Simulation summary

- tetragonal lead tungstate, (001) facet, slab thickness = 9.2 Å: PET-OMAD-S (machine-learned potential) surface energy σ 0.30 J m⁻²
- Li2CoTiO4 (space group C2/m): rigid-ion Morse (force field) bulk elastic modulus 121 GPa
- ordered W0.75Mo0.25Si2 (space group #71): TPSS density of states within about 0.4 eV of the Fermi energy 0.126 states/eV per atom
- ScZrGa2Ge2 (scandium zirconium gallium germanide) (space group #38), (010) facet, slab thickness = 5.8 Å: LDA vacuum work function 3.81 eV
- magnesium germanium nitride (space group #166), (11-20) facet, slab thickness = 7.4 Å: GGA-PBEsol calculated smallest valence-to-conduction band gap at the same k-point 0.328 eV; vs experiment: MgGeN2 (Pna21): band gap 4.28 eV (film, optical transmittance)
- HfSSe (space group P-3m1), sheet, 1 layer: LDA calculated smallest valence-to-conduction band gap at the same k-point 1.431 eV
- PbSnO2 (space group R3m), (11-20) surface, 5.7 Å film: HSE06@PBE calculated bandgap energy 1.72 eV
- Co-Ag-Al compound Co2Ag2Al3 (space group #8), (010) facet, slab thickness = 7.1 Å: GGA-PBE average nearest-neighbour interatomic distance 2.454 Å, film thickness (nucleus to nucleus) 6.198 Å, smallest interatomic separation 2.258 Å
- Si3C (space group R-3m), neutral Si vacancy (next to 3 C), 32-atom cell: r²SCAN density of states within about 0.4 eV of the Fermi energy 0.180 states/eV per atom
- demicheleite-(I) (bismuth sulfoiodide) (space group #62): GGA-PBE calculated bandgap energy 1.75 eV; vs experiment: band gap 1.59 eV
- BiTe (space group P-3m1), neutral Bi vacancy (site 1 of 3), 36-atom cell: r2SCAN+D4 (remark: doubtful: the moment doesn't fit the electron count, so bands are partly filled on this k-mesh) net spin magnetic moment per cell 1.362 μ_B, maximum local spin moment 0.185 μ_B
- ordered Sc0.75In0.25N (space group #123), substitutional Si on the N site (site 2 of 3), -2.4% biaxial strain in the (001) plane, 1/16 doping: GGA-PBE (remark: doubtful: the moment doesn't fit the electron count, so bands are partly filled on this k-mesh) net spin magnetic moment per cell 0.525 μ_B, maximum local spin moment 0.092 μ_B
- TaSi2, (001) film, about 8 Å thick: GGA-PBE calculated bandgap energy 0.00 eV
- MgAgAs-type AuScSn, (110) facet, slab thickness = 4.5 Å: GGA-PBEsol conduction band minimum below the vacuum level 3.82 eV
- hexagonal gallium telluride (space group #194), isolated sheet, 2-layer stack: r2SCAN+D3(BJ) conduction band minimum below the vacuum level 3.93 eV
- VWMo2Si8 (space group I-4m2): GGA-PBE density of states within about 0.4 eV of the Fermi energy 0.260 states/eV per atom
- Cd8HgS2Se10Zn3 (space group #1), substitutional Bi on the Se site (site 4 of 10), 1 out of 10: GGA-PBE (remark: doubtful) net spin magnetic moment per cell 0.111 μ_B, maximum local spin moment 0.021 μ_B
- CaCdF4 (space group R-3m), (11-20) surface, 3.8 Å film: PBE+D4 ionisation energy 7.49 eV
- ZrO2 (space group P42/nmc), (100) surface, 3.6 Å film: GGA-PBE conduction band minimum below the vacuum level 2.50 eV; vs experiment: ZrO2 (phase not stated): electron affinity 2.5 eV
- Cr-Fe-Ni-Cu compound CrFeNiCu (space group #99), (110) facet, slab thickness = 3.4 Å: GGA-PBEsol average nearest-neighbour interatomic distance 2.342 Å, film thickness (nucleus to nucleus) 1.715 Å, smallest interatomic separation 2.201 Å
- Be2CdZnTe4 (beryllium cadmium zinc telluride) (space group #8): GGA-PBEsol avg. distance from Te to its 2 NNs 2.473 Å
- AgCrSeTe (space group #160): GGA-PBEsol unit-cell parameter a 4.308 Å, unit-cell edge length c 19.57 Å, D_calc 5.805 g cm⁻³, average nearest-neighbour interatomic distance 2.450 Å, smallest interatomic separation 2.309 Å
- MgSb2 (magnesium antimonide) (space group #11), (010) facet, slab thickness = 10.1 Å: PET-MAD-S 1.6 (machine-learned potential) surface energy σ 0.38 J m⁻²
- TaInS2 (tantalum indium sulfide) (space group #187), (11-20) facet, slab thickness = 6.7 Å: GGA-PBEsol (remark: doubtful: it includes the strain energy of another functional's geometry) surface energy σ 1.24 J m⁻²
- L12 Fe3Ga, (111) facet, slab thickness = 4.2 Å: GGA-PBE magnetic moment 1.90 μB per atom
- MgZn2O3 (space group Imm2), (010) surface, 4.9 Å film: HSE calculated bandgap energy 3.42 eV; vs experiment: MgZn2O3 (alloy, P63mc): band gap 3.99 eV (film, optical transmission)
- ordered Zr0.5Ti0.5O2 (space group #119), substitutional Sc on the Ti site, -1% biaxial strain in the (001) plane, 1/5 doping: GGA-PBEsol unit-cell parameter a 3.848 Å, unit-cell edge length c 10.38 Å, mean distance between the dopant and its 6 nearest neighbours 2.071 Å, relative change in mean atomic volume 1.282 %
- PbSc2SnO6 (lead scandium tin oxide) (space group #146): LDA conduction-band effective mass 0.75 mₑ
- beta-silicon nitride, (0001) facet, slab thickness = 5.8 Å: PBEsol+D3 conduction band minimum below the vacuum level 3.89 eV; vs experiment: Si3N4 (amorphous): electron affinity 2.1 eV
- cupric oxide (space group #216), substitutional N on the O site, N doping level: 25%: r²SCAN unit-cell parameter a 4.446 Å, mean distance between the dopant and its 4 nearest neighbours 1.835 Å, relative change in mean atomic volume -1.573 %
- ordered WSi1.5Ge0.5 (space group #38), (010) facet, slab thickness = 4.6 Å: r²SCAN (remark: doubtful) density of states within about 0.2 eV of the Fermi energy 0.643 states/eV per atom
- GeHfN4O2Si2 (space group #1): GGA-PBE D_calc 4.668 g cm⁻³, average nearest-neighbour interatomic distance 1.751 Å, unit-cell parameter a 5.194 Å, unit-cell parameter b 5.549 Å, unit-cell edge length c 5.549 Å, avg. distance from Ge to its 4 NNs 1.840 Å